At the RPBE level, antiperovskite Ti<sub>3</sub>AlN (uniaxially strained by +3% along [110]) shows a mean atomic volume of 14.5 Å³ per atom.
At the GFN1-xTB (tight binding) level, Ti3NbO8 (P2/m) (+1.5% biaxial strain in the (100) plane) shows a mean atomic volume of 9.6 Å³ per atom.
According to PET-MAD-S 1.6 (machine-learned potential), ordered In<sub>0.5</sub>Al<sub>0.5</sub>N (P3m1) has a mean atomic volume of 12.9 Å³ per atom.
According to MACE-MPA-0 (machine-learned potential), Hf<sub>3</sub>Zr<sub>4</sub>In (Pmm2) has a mean atomic volume of 22.8 Å³ per atom.
According to DFT (PBE), AgScSe2 (I41/amd) has a mean atomic volume of 22.7 Å³ per atom.
At the PBEsol+D3(BJ) level, GaB<sub>3</sub>N<sub>2</sub>P<sub>2</sub> (Pmm2) shows a mean atomic volume of 12.4 Å³ per atom.
According to PET-OMAD-S (machine-learned potential), ordered Cd<sub>0.75</sub>Zn<sub>0.25</sub>Se (Pm) (uniaxially strained by +2.4% along [100]) has a mean atomic volume of 26.9 Å³ per atom.
At the DFT (PBEsol) level, Ti<sub>3</sub>CN<sub>2</sub> (C2/m) (biaxially strained by -3% in the (001) plane) shows a mean atomic volume of 9.1 Å³ per atom.
According to PET-OMat-S (machine-learned potential), Ba2ZnOsO6 (Fm-3m) (at 3 GPa) has a mean atomic volume of 13.5 Å³ per atom.
According to DFT-LDA, SnTiC<sub>2</sub> (R-3m) has a mean atomic volume of 11.2 Å³ per atom.
According to PET-OMat-S (machine-learned potential), RbLiTa<sub>2</sub>O<sub>6</sub> (Fm-3m) (at 5 gigapascals) has a mean atomic volume of 12.6 Å³ per atom.
As measured, unstrained Cu2SnS3 (Cc) has a volume of 20.06 Å³/atom (293 K, diffraction). At the SevenNet-l3i5 (machine-learned potential) level, Cu<sub>2</sub>SnS<sub>3</sub> (dicopper tin trisulfide) (Cm) (uniaxially strained by -1% along [100]) shows a mean atomic volume of 20.6 Å³ per atom.
At the PET-OMAD-S (machine-learned potential) level, K3TaO8 (I-42m) (-0.75% biaxial strain in the (001) plane) shows a mean atomic volume of 14.9 Å³ per atom.
According to MACE-MPA-0 (machine-learned potential), Ba<sub>2</sub>AlTaO<sub>6</sub> (barium aluminum tantalate) (P4/mmm) (biaxially strained by -2% in the (001) plane) has a mean atomic volume of 13.2 Å³ per atom.
At the RPBE level, Ti3PtSi4 (Pm) shows a mean atomic volume of 15.2 Å³ per atom.
At the DFT (PBEsol) level, Fe<sub>3</sub>CoPdNi<sub>7</sub> (Pmm2) (biaxially strained by -0.75% in the (001) plane) shows a mean atomic volume of 10.9 Å³ per atom.
According to PET-OMat-S (machine-learned potential), Pb<sub>3</sub>ZnS<sub>4</sub> (R-3m) (at 4 gigapascals) has a mean atomic volume of 22.7 Å³ per atom.
Measurements on MoN (P63mc) find a volume of 10.01 Å³/atom (diffraction). At the DFT (PBE) level, NiAs-type MoN (P63/mmc) shows a mean atomic volume of 10.0 Å³ per atom.
According to DFT (PBEsol), TaNbIr2 (P4/mmm) has a mean atomic volume of 15.6 Å³ per atom.
At the PBE+D3(BJ) level, ordered GaTe<sub>0.5</sub>Se<sub>0.5</sub> (R3m) shows a mean atomic volume of 27.0 Å³ per atom.
According to PET-MAD-S 1.6 (machine-learned potential), Sr<sub>2</sub>Cu<sub>2</sub>SiGe (Pmm2) (biaxially strained by +1% in the (001) plane) has a mean atomic volume of 23.3 Å³ per atom.
At the SevenNet-l3i5 (machine-learned potential) level, Sr3TiRuO7 (I4mm) (-4.5% biaxial strain in the (110) plane) shows a mean atomic volume of 12.7 Å³ per atom.
At the GFN1-xTB (tight binding) level, ordered NiGe<sub>0.125</sub>Si<sub>0.875</sub> (Pm) (biaxially strained by -1% in the (100) plane) (remark: doubtful: it relaxed to a cell whose proportions differ from the given one's by over 8%) shows a mean atomic volume of 13.8 Å³ per atom.
At the GFN1-xTB (tight binding) level, NbMo<sub>3</sub>S<sub>8</sub> (Imm2) (uniaxially strained by -1.6% along [100]) shows a mean atomic volume of 17.1 Å³ per atom.
In experiments on NiSi (Pnma), the volume is 12.10 Å³/atom (diffraction). At the DFT (PBE) level, NiSi (nickel monosilicide) (Pmmn) shows a mean atomic volume of 11.7 Å³ per atom.
According to SevenNet-0 (machine-learned potential), ScInAl<sub>2</sub>O<sub>6</sub> (R3) (uniaxially strained by -1.5% along [0001]) has a mean atomic volume of 10.2 Å³ per atom.
According to DFT (PBE), Ba<sub>2</sub>Sn<sub>2</sub>Se<sub>3</sub>Te<sub>3</sub> (P-6m2) has a mean atomic volume of 33.4 Å³ per atom.
At the revPBE level, TiPtIr2Si4 (Pm) (at 10 GPa) shows a mean atomic volume of 14.6 Å³ per atom.
As measured, unstrained YOF (R-3m) has a volume of 13.10 Å³/atom (diffraction). According to DFT (PBEsol), rhombohedral YOF (R-3m) (+2.4% biaxial strain in the (0001) plane) has a mean atomic volume of 13.1 Å³ per atom.
At the DFT (PBEsol) level, TiNbWC<sub>3</sub> (P3m1) shows a mean atomic volume of 10.4 Å³ per atom.
When unstrained AgAl (R-3m) is measured, the volume is 17.18 Å³/atom (diffraction). At the EAM (force field) level, AgAl (P-6m2) (biaxially strained by +1.6% in the (0001) plane) (remark: doubtful: it relaxed to a cell whose proportions differ from the given one's by over 8%) shows a mean atomic volume of 17.2 Å³ per atom.
At the Stillinger-Weber (force field) level, ordered Cd<sub>0.5</sub>Zn<sub>0.5</sub>Te (P3m1) (at 6 gigapascals) shows a mean atomic volume of 28.0 Å³ per atom.